DFT results

With r2SCAN, we obtain for rhombohedral Al [R$\bar{3}$m] an atomic volume of 23.3 Å3/atom. Experiment gives Al (Fm-3m) a volume of 16.60 Å³/atom (diffraction).